DFT results

## Na2InBiI6 (R3), Hf substituting for Bi, 1 in 4
r²SCANh results
calculated largest energy gap near the Fermi level: 1.634 eV
net spin magnetic moment per cell: 1 μ_B
maximum local spin moment: 0.691 μ_B

## Ti₂CoCu₃Al₂ (Pm)
vdW-DF3-opt1 results
density of states within about 0.4 eV of the Fermi energy: 0.703 states/eV per atom

## CaMg₅P₄ (P3̄m1), neutral Mg vacancy defect (site 1 of 3), 40-atom cell
HSE results
calculated largest energy gap near the Fermi level: 1.851 eV
calculated electronic gap between occupied and empty levels: 0.000 eV

## HfSe₃ (P2₁/m), substitutional Nb on the Hf site, 1 in 8
vdW-DF-cx results
density of states within about 0.4 eV of the Fermi energy: 0.183 states/eV per atom

## Cu₂ZnSnS₄ (I4̄2m)
r²SCAN results
bulk elastic modulus: 77 GPa
measured: Cu2ZnSnS4 (ordered kesterite, I-4): bulk modulus = 74 GPa (300 K, high-pressure powder XRD)

## WMo₂Ru₅ (Fmm2), neutral antisite Ru on the W sublattice, 32-atom cell
HSE12s results
density of states within about 0.4 eV of the Fermi energy: 0.670 states/eV per atom

## Pb3SnS4 (P-1), neutral S vacancy (next to 4 Pb and 2 Sn), 32-atom cell, from the pure elements
HSE results
remark: doubtful
defect formation energy: 2.0 eV

## Cd₃Zn₂S₄Te (Imm2), neutral antisite Te on the Zn sublattice (next to 4 S), 30-atom cell
DD-r²SCANH results
calculated largest energy gap near the Fermi level: 2.015 eV
calculated electronic gap between occupied and empty levels: 2.015 eV

## (1 1 0) Ca₂Ni₃O₈ surface (C2/m), 5.0 Å film
LDA results
remark: doubtful: it includes the strain energy of another functional's geometry
surface energy γ: 1.3 J m⁻²

## Ca₂Mg₄Zn (R3̄m)
vdW-DF2 results
ΔEf: -0.1 eV/atom

## CrB-type YSi, substitutional Ca on the Y site, 1 in 16
GGA-PBEsol results
density of states within about 0.4 eV of the Fermi energy: 0.543 states/eV per atom

## (1 1 1) L12 VPd₃ surface, 6.6 Å film
HSE results
remark: doubtful: it includes the strain energy of another functional's geometry
surface energy γ: 1.3 J m⁻²

## SrB2PtO6 (R-3)
GW (G₀W₀@PBE) results
calculated largest energy gap near the Fermi level: 4.185 eV
calculated electronic gap between occupied and empty levels: 4.185 eV

## wolframite-type MgWO₄, substitutional Ti on the W site, 1 in 8
GGA-PBEsol results
net spin magnetic moment per cell: 2 μ_B
maximum local spin moment: 0.507 μ_B

## Ni₃S₄ (I4₁/amd)
LAK results
density of states within about 0.4 eV of the Fermi energy: 0.573 states/eV per atom

## Ga₄NPAs₂ (P4̄m2)
HSE results
calculated largest energy gap near the Fermi level: 0.737 eV
calculated electronic gap between occupied and empty levels: 0.737 eV

## Y₃ScRu₆Ni₂ (R3m)
r²SCAN results
calculated density: 8.599 g/cm^3
avg. NN distance rNN: 2.739 Å
lattice parameter a: 5.187 Å
unit-cell edge length c: 25.75 Å
average bond length from Sc to its 16 closest atoms: 3.073 Å
average bond length from Y to its 16 closest atoms: 3.094 Å

## RuAl₁₂ (Im3̄)
HSE results
calculated energy gap: 0.0 eV

## (1 0 0) Rb₂SiH₅F surface (I4mm), 5.7 Å film
HSEsol results
calculated direct band gap: 3.540 eV

## Pb7Se4Te3 (Cm), neutral Se-on-Pb antisite (site 2 of 7), 42-atom cell, from the pure elements
OFR2 results
remark: doubtful: it includes the strain energy of another functional's geometry
defect formation energy: 2.4 eV

## La2Ti2SiO9 (C2/m), Mn substituting for Ti (site 1 of 2), 1 in 4
r²SCAN results
ΔE_sub: 3.7 eV

## Al₆P₃As₂Sb (Cm), neutral Al vacancy defect (site 1 of 6), 36-atom cell
HSE results
calculated electronic gap between occupied and empty levels: 0.432 eV
net spin magnetic moment per cell: 1 μ_B
maximum local spin moment: 0.133 μ_B

## (1 0 0) Ag₂SbF₈ surface (C2/m), 10.0 Å film
BEEF-vdW results
calculated energy gap: 0.0 eV

## MnFe2PdNi2 (P4/mmm), (110) surface, 5.5 Å film
HSE results
density of states within about 0.2 eV of the Fermi energy: 0.287 states/eV per atom
DOS spin polarization near EF: -33.75 %
maximum local spin moment: 4.288 μ_B

## Ti₄Au₄AlIn₃ (Imm2)
GGA-PBEsol results
shear modulus (VRH average): 50.99 GPa
polycrystalline Young's modulus (Hill): 135.6 GPa
maximum zone-centre vibrational frequency of the computational cell: 302.9 1/cm
mixing energy relative to TiAuAl and TiAuIn in the P63/mmc structure: 5.118 meV/atom
Hill-averaged Poisson ratio: 0.329
aggregate compressional wave velocity VP: 4.336 km/s

## ZrSe₂Cl₂, substitutional F on the Cl site in a sheet, 8.33% F
WC results
E_vac − E_CBM: 4.4 eV

## CdI2-type SiS2 (P-3m1)
GGA-PBEsol results
electron effective mass m*: 0.37 m_e

## (0 0 1) scheelite-type EuMoO₄ surface, 5.8 Å film
PET-OMat-S (machine-learned potential) results
surface energy γ: 0.3 J m⁻²

## Ta₂W₃MoN₆ (P3m1), neutral N vacancy defect (next to 3 Mo and 1 W), 48-atom cell, from the pure elements
HSE results
remark: doubtful: it includes the strain energy of another functional's geometry
defect formation energy: 0.4 eV

## W₃SnS₇Se (P3m1), substitutional As on the S site (site 7 of 7), 1 in 21
GFN1-xTB (tight binding) results
remark: doubtful: it relaxed to a cell whose proportions differ from the given one's by over 8%
density of states within about 0.4 eV of the Fermi energy: 0.181 states/eV per atom

## ZrSeTe (Cm)
LDA results
density of states within about 0.4 eV of the Fermi energy: 0.253 states/eV per atom

## Ba2CdTeO6 (Fm-3m)
MACE-MPA-0 (machine-learned potential) results
mean atomic volume: 15 A^3/atom